LDA+U gives C32H22CuN8O4S4 (P1) a largest local spin magnetic moment μ$_{spin}$ of 0.309 μ_B.

r2SCAN+SOC gives GdOH (R-3m) (keeping the AcOH lattice) a largest local spin magnetic moment μ$_{spin}$ of 6.701 μ_B and a maximum absolute local orbital moment of 0.005 μ_B.

Experimentally, CuMnO2 (P-1) has an ordered moment of 3.03 μB (triclinic low-temperature crednerite (C-1 setting), for Mn, 4 K, neutron powder diffraction). DFT (r2SCAN) predicts that CuMnO$_{2}$ (P-1) has a largest local spin magnetic moment μ$_{spin}$ of 3.699 μ_B.

hybrid DFT (HSE06) predicts that CsErSe2 (R-3m, No. 166) has a largest local spin magnetic moment μ$_{spin}$ of 2.966 μ_B.

v2-sregTM predicts that NdBiSbO$_{4}$I (I4/mmm) has a largest local spin magnetic moment μ$_{spin}$ of 2.764 μ_B.

When unstrained NiTiO3 (R-3) is measured, the ordered moment is 2.3 μB (for Ni, neutron diffraction). DFT (r2SCAN) predicts that NiTiO3 (R32) (-4.5% biaxial strain in the (0001) plane, other dimensions held) (remark: not the ground state) has a largest local spin magnetic moment μ$_{spin}$ of 1.594 μ_B, an E$_{strain}$ of 70.58 meV/atom and a ⟨σ$_{∥}$⟩ (tension positive) of -26.95 GPa.

hybrid DFT (HSE06) predicts that MnRhCl6 (C2) (spins parallel) has a largest local spin magnetic moment μ$_{spin}$ of 3.909 μ_B.

DFT (r2SCAN) gives SrCu$_{3}$Ge$_{4}$O$_{12}$ (Im-3) (under biaxial strain of +2% in the (001) plane) a largest local spin magnetic moment μ$_{spin}$ of 0.669 μ_B, an E$_{strain}$ of 10.03 meV/atom and a ⟨σ$_{∥}$⟩ (tension positive) of 8.521 GPa.

r2SCAN+SOC gives Ba2SrFeSe6 (I4/m, No. 87) a largest local spin magnetic moment μ$_{spin}$ of 3.353 μ_B and a maximum absolute local orbital moment of 0.053 μ_B.

hybrid DFT (HSE06) predicts that Rb$_{3}$RhO$_{4}$ (I4/mmm) (keeping the Cs$_{3}$RhO$_{4}$ lattice) has a largest local spin magnetic moment μ$_{spin}$ of 0.921 μ_B.

DFT (r2SCAN) gives TiBi$_{2}$FeO$_{6}$ (R-3) (under biaxial strain of -1.5% in the (0001) plane) a largest local spin magnetic moment μ$_{spin}$ of 3.648 μ_B, an E$_{strain}$ of 5.934 meV/atom and a ⟨σ$_{∥}$⟩ (tension positive) of -4.832 GPa.

DD-RSH-CAM gives C$_{6}$H$_{6}$Cl$_{6}$FeO$_{9}$Ru$_{2}$ (P-1) a largest local spin magnetic moment μ$_{spin}$ of 3.673 μ_B.

r2SCAN+rVV10 predicts that BaIrPtO$_{6}$ (P312) (+1% biaxial strain parallel to (0001), zero out-of-plane strain) has a largest local spin magnetic moment μ$_{spin}$ of 1.374 μ_B.

DFT (LDA) gives TaCoAgAl (F-43m) (on the lattice of TaRuAgAl) a largest local spin magnetic moment μ$_{spin}$ of 0.000 μ_B.

hybrid DFT (HSE06) gives Mg$_{2}$CrTaN$_{4}$ (P2/m) a largest local spin magnetic moment μ$_{spin}$ of 2.763 μ_B.

DFT (LDA) predicts that PuAl$_{3}$ (Pm-3m) (under biaxial strain of +1.5% in the (001) plane) (remark: doubtful: the result may have an error that comes from the set-up or the analysis) has a largest local spin magnetic moment μ$_{spin}$ of 4.767 μ_B.

B3PW91 gives SrCu$_{3}$Si$_{4}$O$_{12}$ (Im-3) a largest local spin magnetic moment μ$_{spin}$ of 0.713 μ_B.

rev-vdW-DF2 gives CrPd$_{2}$O$_{6}$ (C2/m) (↑↓↑↓ spin stacking of (001) planes) a largest local spin magnetic moment μ$_{spin}$ of 1.976 μ_B and an energy relative to the FM-initialized state of 0.86 meV per Cr atom.

rMS-RPBEl predicts that Cs$_{2}$NiCl$_{5}$ (P4/mmm) has a largest local spin magnetic moment μ$_{spin}$ of 0.709 μ_B.

hybrid DFT (HSE06) gives CrMnSb$_{2}$O$_{8}$ (Cmmm) (shear strain of +1.5% between the [010] and [100] directions) a largest local spin magnetic moment μ$_{spin}$ of 3.769 μ_B.

WC predicts that AlCuF6 (R-3) has a largest local spin magnetic moment μ$_{spin}$ of 1.066 μ_B.

DFT (PBEsol) predicts that Pu2O2S (P-3m1) (+2.4% uniaxial strain along [0001]) has a largest local spin magnetic moment μ$_{spin}$ of 4.201 μ_B, an E$_{strain}$ of 4.249 meV/atom and a uniaxial stress σ (positive in tension) of 3.443 GPa.

DFT (LDA) gives MgMnSe$_{2}$ (P-4m2) a largest local spin magnetic moment μ$_{spin}$ of 4.404 μ_B.

hybrid DFT (HSE06) gives Gd$_{2}$Fe$_{2}$O$_{3}$Se$_{2}$ (I4/mmm) a largest local spin magnetic moment μ$_{spin}$ of 6.869 μ_B.